LuCuOTe [P4/nmm] / HISS / θD from the mean sound velocity 261.5 K
HgZn4SSe4 [R3m], -1% biaxial strain in the (10-10) plane / r2SCAN+SOC / calculated direct band gap 0.628 eV
SrMgAsI [R-3m] / r2SCAN+D3(BJ) / enthalpy of formation -1.54 eV per atom
GdTaO4 [P2/c], +4.5% shear strain between [010] and [100] / PBEsol+U / maximum local spin moment 6.847 μB
MgPd2Cu [P4/mmm] / PET-OMAD-S (machine-learned potential) (remark: doubtful: it relaxed to a cell whose proportions differ from the given one's by over 8%) / wavenumber of the lowest-lying optical phonon at the Brillouin zone centre (negative if imaginary) 114.2 1/cm
Ni4Au [R-3m], at 8 GPa / CHGNet 0.3.0 (machine-learned potential) / mean atomic volume 12.0 Å^3/atom
ZrIrSb [F-43m] / DFT-PBEsol / stiffness matrix element C44 77.81 GPa / Poisson's ratio (Voigt–Reuss–Hill average) 0.304 / speed of sound (longitudinal, polycrystalline) 4.942 km s⁻¹ / transverse acoustic velocity vT in polycrystalline form 2.624 km s⁻¹ / θD from the mean sound velocity 317.8 K [experiment: longitudinal speed of sound 4.479 km/s (polycrystal, 97% dense, 295 K, ultrasonic measurement), transverse speed of sound 2.486 km/s (polycrystal, 97% dense, 295 K, ultrasonic measurement), Debye temperature 297 K (polycrystal, 97% dense, from elastic constants, from ultrasonic sound speeds)]
Na2AgNbO4 [I-42m] / DFT-PBEsol (remark: without LO-TO splitting) / highest optical phonon frequency at Γ 792 1/cm
Pd4NiAu [P4/mmm] / DFT-HSE06 / mean atomic volume 14.9 Å^3/atom
marcasite IrN2 / HSEsol (remark: without LO-TO splitting) / highest optical phonon frequency at Γ 1035 1/cm
KIrS2 [R3m] / PBEsol+SOC / mean atomic volume 19.8 Å^3/atom
Ta2VN3 [P-62c] / PET-OMat-S (machine-learned potential) / isotropic shear modulus μ (Hill approximation) 157.6 GPa / aggregate Young's modulus Y (VRH) 402.8 GPa / stiffness matrix element C11 480.8 GPa / stiffness matrix element C12 228.0 GPa / stiffness matrix element C13 168.9 GPa / stiffness matrix element C33 629.7 GPa
Ir3Au [Cmmm], constrained to the Pt3Au lattice / DFT-PBEsol / dimensionless electron–phonon coupling λel-ph 0.758 / conduction-electron mean free path at 300 K 2.462 nm
Hg3ZnS3Se [P3m1] / DFT-r2SCAN / mean atomic volume 25.2 Å^3/atom
CaLaRhNi [Amm2] / PBEsol+DMFT / largest persistent d-electron local moment in the paramagnet 0.085 μB / largest instantaneous d-shell magnetic moment 1.107 μB / mass enhancement m*/m 1.210
Au2NiIn [I-4m2], constrained to the Au2AgIn lattice / DFT-r2SCAN / magnetic moment per atom 0.00 Bohr magnetons per atom